When Heusler MnFe2Ga is calculated with r2SCAN meta-GGA (remark: not the ground state), the theoretical density is 7.907 g/cm^3, the mean nearest-neighbour distance is 2.526 Å, the lattice constant a is 5.834 Å and the ⟨dNN⟩ (Fe site, 8-fold coordination) is 2.526 Å. We ran r2SCAN meta-GGA on TaNbV4 [F-43m] and found that its theoretical density is 8.813 g/cm^3, its mean nearest-neighbour distance is 2.659 Å, its lattice constant a is 7.114 Å and its ⟨dNN⟩ (Ta site, 16-fold coordination) is 2.982 Å. When NbTi2C2 [R-3m, no. 166] is calculated with r2SCAN meta-GGA, the theoretical density is 5.677 g/cm^3, the mean nearest-neighbour distance is 2.129 Å, the lattice constant a is 3.113 Å, the unit-cell parameter c is 22.23 Å and the ⟨dNN⟩ (Ti site, 3-fold coordination) is 2.099 Å. We ran DFT (PBEsol) on MoIr [Cmmm] and found that its theoretical density is 16.28 g/cm^3, its mean nearest-neighbour distance is 2.632 Å, its lattice constant a is 6.450 Å, its lattice parameter b is 6.609 Å, its unit-cell parameter c is 2.759 Å and its ⟨dNN⟩ (Mo site, 11-fold coordination) is 2.724 Å. When Ta2Mo3 [R-3m, no. 166] is calculated with r2SCAN meta-GGA, the theoretical density is 13.10 g/cm^3, the mean nearest-neighbour distance is 2.738 Å, the lattice constant a is 4.512 Å, the unit-cell parameter c is 14.01 Å and the ⟨dNN⟩ (Ta site, 14-fold coordination) is 2.959 Å. When InPS3 [C2/m, no. 12] is calculated with r²SCAN+D3(BJ), the theoretical density is 3.735 g/cm^3, the mean nearest-neighbour distance is 2.358 Å, the lattice constant a is 18.90 Å, the lattice parameter b is 3.722 Å, the unit-cell parameter c is 6.126 Å and the conventional-cell β is 93.33 °. When Al4TiGeO10 [Amm2, no. 38] is calculated with HSE06 hybrid DFT, the theoretical density is 4.048 g/cm^3, the mean nearest-neighbour distance is 1.835 Å, the lattice constant a is 9.547 Å, the lattice parameter b is 3.576 Å, the unit-cell parameter c is 9.333 Å and the ⟨dNN⟩ (Ge site, 6-fold coordination) is 1.906 Å. We ran r2SCAN meta-GGA on RhNi2Co3 [P4/mmm, no. 123] and found that its theoretical density is 9.636 g/cm^3, its mean nearest-neighbour distance is 2.490 Å, its lattice constant a is 2.531 Å, its unit-cell parameter c is 10.68 Å and its ⟨dNN⟩ (Rh site, 12-fold coordination) is 2.579 Å. We ran r2SCAN meta-GGA on KAlF2Cl2 [P4/mmm, no. 123] and found that its theoretical density is 2.655 g/cm^3, its mean nearest-neighbour distance is 2.209 Å, its lattice constant a is 3.671 Å, its unit-cell parameter c is 8.118 Å and its ⟨dNN⟩ (Al site, 4-fold coordination) is 1.836 Å. We ran r2SCAN meta-GGA on Al4AsSe3 [I4/mmm, no. 139] and found that its theoretical density is 4.476 g/cm^3, its mean nearest-neighbour distance is 2.655 Å, its lattice constant a is 5.372 Å, its unit-cell parameter c is 10.79 Å and its ⟨dNN⟩ (Se site, 6-fold coordination) is 2.701 Å. When Ag2MnInO4 [C2/m, no. 12] is calculated with DFT (PBEsol), the theoretical density is 7.021 g/cm^3, the mean nearest-neighbour distance is 2.021 Å, the lattice constant a is 5.326 Å, the lattice parameter b is 3.211 Å, the unit-cell parameter c is 12.44 Å and the conventional-cell β is 91.56 °. We ran DFT (PBEsol) on Nb4C3 [R3m] and found that its theoretical density is 7.907 g/cm^3, its mean nearest-neighbour distance is 2.183 Å, its lattice constant a is 3.118 Å, its unit-cell parameter c is 30.50 Å and its Nb-site bond distance averaged over the first neighbor shell is 2.207 Å. When KRbCdSnCl6 [R3, no. 146] is calculated with HSE06 hybrid DFT, the theoretical density is 3.096 g/cm^3, the mean nearest-neighbour distance is 2.779 Å, the lattice constant a is 7.606 Å, the unit-cell parameter c is 18.25 Å, the mean nearest-neighbour (NN) distance of rubidium for a coordination number of 9 is 3.631 Å and the mean nearest-neighbour (NN) distance of potassium for a coordination number of 9 is 3.586 Å. We ran r2SCAN meta-GGA on Zn3PdCu4 [Im-3m, no. 229] and found that its theoretical density is 9.106 g/cm^3, its mean nearest-neighbour distance is 2.545 Å, its lattice constant a is 5.878 Å, its mean nearest-neighbour (NN) distance of palladium for a coordination number of 8 is 2.545 Å and its mean nearest-neighbour (NN) distance of zinc for a coordination number of 8 is 2.545 Å. When MgHf3C4 [Pm-3m] is calculated with r2SCAN meta-GGA, the theoretical density is 10.14 g/cm^3, the mean nearest-neighbour distance is 2.317 Å, the lattice constant a is 4.635 Å and the ⟨dNN⟩ (C site, 6-fold coordination) is 2.317 Å. Measurements on CsIO3 (R3m) find a = 6.605, c = 8.087 Å (296 K, diffraction). Measurements on CsIO3 (phase not stated) find a density of 4.85 g/cm³ (298 K). When CsIO3 [R3m] is calculated with HSE06 hybrid DFT, the theoretical density is 4.793 g/cm^3, the mean nearest-neighbour distance is 2.089 Å, the lattice constant a is 6.690 Å, the unit-cell parameter c is 8.254 Å and the ⟨dNN⟩ (Cs site, 12-fold coordination) is 3.394 Å. When TaV4W [F-43m, no. 216] is calculated with r2SCAN meta-GGA, the theoretical density is 10.87 g/cm^3, the mean nearest-neighbour distance is 2.628 Å, the lattice constant a is 7.029 Å and the ⟨dNN⟩ (Ta site, 16-fold coordination) is 2.947 Å. We ran DFT (PBEsol) on ZrPtZn [P-62m, no. 189] and found that its theoretical density is 11.47 g/cm^3, its mean nearest-neighbour distance is 2.669 Å, its lattice constant a is 7.175 Å, its unit-cell parameter c is 3.425 Å and its ⟨dNN⟩ (Zn site, 4-fold coordination) is 2.617 Å. We ran r2SCAN meta-GGA on K4Pb2BiSb3 [Cm, no. 8] and found that its theoretical density is 4.479 g/cm^3, its mean nearest-neighbour distance is 3.207 Å, its lattice constant a is 16.36 Å, its lattice parameter b is 7.686 Å, its unit-cell parameter c is 7.595 Å and its conventional-cell β is 117.2 °. When FeIrRhGe [F-43m, no. 216] is calculated with DFT (PBEsol), the theoretical density is 13.17 g/cm^3, the mean nearest-neighbour distance is 2.589 Å, the lattice constant a is 5.978 Å and the ⟨dNN⟩ (Ir site, 8-fold coordination) is 2.589 Å. When ordered In0.25Al0.25Ga0.5Te0.25Se0.75 [Cm, no. 8] is calculated with r²SCAN+D3(BJ), the theoretical density is 4.864 g/cm^3, the mean nearest-neighbour distance is 2.517 Å, the lattice constant a is 16.95 Å, the lattice parameter b is 3.890 Å, the unit-cell parameter c is 6.743 Å and the conventional-cell β is 97.47 °. When Cs2BaH4 [I4/mmm, no. 139] is calculated with r2SCAN meta-GGA, the theoretical density is 3.219 g/cm^3, the mean nearest-neighbour distance is 2.713 Å, the lattice constant a is 5.120 Å, the unit-cell parameter c is 16.03 Å and the ⟨dNN⟩ (Ba site, 6-fold coordination) is 2.593 Å. When TiPdSi [P-6m2, no. 187] is calculated with r2SCAN meta-GGA, the theoretical density is 6.896 g/cm^3, the mean nearest-neighbour distance is 2.553 Å, the lattice constant a is 4.192 Å, the unit-cell parameter c is 2.885 Å and the ⟨dNN⟩ (Ti site, 14-fold coordination) is 2.827 Å. We ran r2SCAN meta-GGA on ordered Cs1.5K0.5PtH2 [P-4m2, no. 115] and found that its theoretical density is 4.760 g/cm^3, its mean nearest-neighbour distance is 2.196 Å, its lattice constant a is 5.958 Å, its unit-cell parameter c is 8.177 Å and its ⟨dNN⟩ (Cs site, 4-fold coordination) is 3.011 Å. When Hf2PdSi2 [Immm, no. 71] is calculated with r2SCAN meta-GGA, the theoretical density is 10.47 g/cm^3, the mean nearest-neighbour distance is 2.534 Å, the lattice constant a is 3.792 Å, the lattice parameter b is 5.371 Å, the unit-cell parameter c is 8.090 Å and the ⟨dNN⟩ (Hf site, 15-fold coordination) is 3.064 Å. When Mg3TaPd4 [P4/mmm, no. 123] is calculated with r2SCAN meta-GGA, the theoretical density is 8.968 g/cm^3, the mean nearest-neighbour distance is 2.748 Å, the lattice constant a is 2.956 Å, the unit-cell parameter c is 14.40 Å and the ⟨dNN⟩ (Ta site, 14-fold coordination) is 2.979 Å. We ran HSE06 hybrid DFT on ordered CdSiAs0.5P1.5 [C2, no. 5] and found that its theoretical density is 4.256 g/cm^3, its mean nearest-neighbour distance is 2.345 Å, its lattice constant a is 12.01 Å, its lattice parameter b is 5.729 Å, its unit-cell parameter c is 5.769 Å and its conventional-cell β is 118.1 °. When ordered LiTa0.5Nb0.5Se3 [R3, no. 146] is calculated with HSE06 hybrid DFT, the theoretical density is 5.718 g/cm^3, the mean nearest-neighbour distance is 2.463 Å, the lattice constant a is 6.588 Å, the unit-cell parameter c is 17.65 Å, the mean nearest-neighbour (NN) distance of tantalum for a coordination number of 6 is 2.582 Å and the mean nearest-neighbour (NN) distance of niobium for a coordination number of 6 is 2.592 Å. When MgTa2Ti [P4/mmm, no. 123] is calculated with r2SCAN meta-GGA, the theoretical density is 9.822 g/cm^3, the mean nearest-neighbour distance is 2.796 Å, the lattice constant a is 2.796 Å, the unit-cell parameter c is 9.390 Å and the ⟨dNN⟩ (Ta site, 12-fold coordination) is 2.978 Å. When PbGe5 [P3m1, no. 156] is calculated with r2SCAN meta-GGA, the theoretical density is 6.130 g/cm^3, the mean nearest-neighbour distance is 2.502 Å, the lattice constant a is 4.161 Å, the unit-cell parameter c is 10.31 Å and the ⟨dNN⟩ (Pb site, 4-fold coordination) is 2.665 Å. When YTaO4 (P2/c) is measured, a = 5.108 Å (powder XRD, on the paper's own axes). When YTaO4 (M' monoclinic, P2/c) is measured, the density is 7.55 g/cm³ (lightly doped phosphor). When M'-type YTaO4 is calculated with r2SCAN meta-GGA, the theoretical density is 7.531 g/cm^3, the mean nearest-neighbour distance is 1.974 Å, the lattice constant a is 5.115 Å, the lattice parameter b is 5.460 Å, the unit-cell parameter c is 5.305 Å and the conventional-cell β is 96.47 °. When SrSnF6 [R-3] is calculated with DFT (PBEsol), the theoretical density is 3.268 g/cm^3 and the mean nearest-neighbour distance is 2.030 Å.